1. Co (cobalt) [Fd-3m], (001) slab, slab thickness = 6.0 Å: DFT (PBE) average distance from each atom to its closest neighbor 2.312 Å, slab thickness d between the centres of the outermost atoms 4.839 Å, minimum interatomic distance 2.187 Å
2. O1 S1 Ti2 [Imm2], (010) slab, slab thickness = 6.1 Å: DFT (PBEsol) γ_surf 1.63 J/m²
3. Bi1 Ca2 [I4/mmm]: DFT (PBE) average volume per atom 33.5 Å³ per atom; vs experiment: volume = 30.71 Å³/atom (diffraction)
4. α-quartz silica: DFT (PBE) average volume per atom 13.3 Å³ per atom; vs experiment: volume = 12.56 Å³/atom (diffraction)
5. cubic SZO [Pm-3m], nitrogen at the oxygen position, 4.17% N doping: optB88-vdW theoretical widest DOS gap near the Fermi level EF 2.789 eV, theoretical ε(lowest unoccupied) − ε(highest occupied) 0.000 eV
6. PtS2 (platinum disulfide) [P-3m1], freestanding sheet, 1-layer slab: HSEsol E_vac − E_VBM 7.13 eV
7. Ga2 N1 P1 [P-4m2], carbon at the nitrogen position, 1-in-8 replacement: DFT (PBEsol) (remark: doubtful: it includes the strain energy of another functional's geometry) substitution energy 2.10 eV
8. SnSi3O8 [C2]: DFT (PBEsol) average volume per atom 15.6 Å³ per atom
9. MnAs (manganese arsenide) [Pnma], (001) slab, slab thickness = 6.0 Å: MACE-MPA-0 (machine-learned potential) (remark: doubtful) γ_surf 0.92 J/m²
10. Ta [Im-3m], (110) surface, 18.6 Å film: DFT (PBE) electronic DOS in a window of about ±0.2 eV centered on the Fermi energy 1.300 states/eV per atom
11. Co1 In2 Na3 O6 [C2/m], (010) slab, slab thickness = 9.4 Å: r2SCAN meta-GGA conduction band minimum below the vacuum level 2.96 eV
12. S1 Sb4 Se1 Te4 [Pm], freestanding sheet, 1-layer slab: PBE+D3(BJ) (remark: doubtful) E_vac − E_VBM 5.05 eV
13. Al2 Cu3, slab cut parallel to the (001) plane, t_film ≈ 8 Å, surface ∥ parent {210}_cubic, outermost Al → In: DFT (PBEsol) average distance from each atom to its closest neighbor 2.450 Å, out-of-plane distance between the outermost atoms 8.150 Å, distance from a substituted site to the nearest host atom in the film 2.468 Å
14. Se1 Sr3 Te2 [P-6m2], neutral vacant selenium site, 24 atoms per supercell, pure elements as reference: r2SCAN meta-GGA formation energy E_f 5.19 eV
15. La1 Nb1 Pb2 S6 [Pmm2]: MACE-MPA-0 (machine-learned potential) average volume per atom 30.6 Å³ per atom
16. ordered Hf0.5Ti0.5O2 [Pc], (010) slab, slab thickness = 14.8 Å: HSEsol theoretical electronic band gap 4.58 eV; vs experiment: Hf0.5Ti0.5O2 (orthorhombic, Pbcn): optical gap = 3.42 eV (film, annealed, indirect allowed transition, XPS Hf:Ti 0.38:0.62, optical absorption)